1. intermetallic Cd3In (Pm-3m): DFT (LDA) elastic constant C44 0.53 GPa, Voigt-Reuss-Hill Poisson ratio ν_VRH 0.458, isotropic aggregate V_P 2.816 km s⁻¹, polycrystalline transverse sound velocity 0.787 km s⁻¹, Debye temperature Θ_D from the average sound velocity 96.68 K
2. TiSiC2 (P63mc), on the lattice of HfSiC2: PET-OMAD-S (machine-learned potential) elastic constant C44 60.99 GPa
3. AlCdS2F (P4/mmm): PET-MAD-S 1.6 (machine-learned potential) elastic constant C44 32.49 GPa
4. intermetallic NiZnPb2 (P-3m1): PET-OMat-S (machine-learned potential) elastic constant C44 24.31 GPa, Voigt-Reuss-Hill Poisson ratio ν_VRH 0.330, isotropic aggregate V_P 2.924 km s⁻¹, polycrystalline transverse sound velocity 1.473 km s⁻¹, Debye temperature Θ_D from the average sound velocity 175.4 K
5. AlB2P2As (I-4m2): PET-OMAD-S (machine-learned potential) elastic constant C44 87.09 GPa
6. Fe (Fm-3m): DFT-r2SCAN (remark: doubtful) elastic constant C44 268.1 GPa, Voigt-Reuss-Hill Poisson ratio ν_VRH 0.256, isotropic aggregate V_P 7.751 km s⁻¹, polycrystalline transverse sound velocity 4.442 km s⁻¹, Debye temperature Θ_D from the average sound velocity 683.5 K; vs observed: Fe (Im-3m): longitudinal speed of sound 5.9 km/s (isotropic material), transverse speed of sound 3240 m/s, or 3.24 km/s (293 K), Debye temperature 477 K (0 K, from elastic constants); Fe (α, Im-3m): Poisson's ratio 0.29 (298 K)
7. hafnium nickel silicide (HfNiSi4) (R-3m): PET-OMat-S (machine-learned potential) elastic constant C44 75.96 GPa
8. HfO2 (P42/nmc): SevenNet-l3i5+D3(BJ) (machine-learned potential) elastic constant C44 24.16 GPa, Voigt-Reuss-Hill Poisson ratio ν_VRH 0.337; vs observed: HfO2 (phase not stated): Poisson's ratio 0.2
9. intermetallic W7Re (P-4m2): PET-MAD-S 1.6 (machine-learned potential) elastic constant C44 97.60 GPa, Voigt-Reuss-Hill Poisson ratio ν_VRH 0.284, isotropic aggregate V_P 4.689 km s⁻¹, polycrystalline transverse sound velocity 2.574 km s⁻¹, Debye temperature Θ_D from the average sound velocity 339.0 K
10. Mo (Im-3m): DFT-r2SCAN elastic constant C44 107.5 GPa; vs observed: C44 109 GPa (body-centered cubic, quoted earlier experiment)
11. NaKTaNbO6 (R3): MACE-MPA-0 (machine-learned potential) elastic constant C44 22.08 GPa, Voigt-Reuss-Hill Poisson ratio ν_VRH 0.271, isotropic aggregate V_P 4.782 km s⁻¹, polycrystalline transverse sound velocity 2.680 km s⁻¹, Debye temperature Θ_D from the average sound velocity 362.4 K
12. Th2PO2I (P4mm): MACE-MPA-0 (machine-learned potential) elastic constant C44 20.55 GPa, Voigt-Reuss-Hill Poisson ratio ν_VRH 0.117, isotropic aggregate V_P 3.090 km s⁻¹, polycrystalline transverse sound velocity 2.035 km s⁻¹, Debye temperature Θ_D from the average sound velocity 237.1 K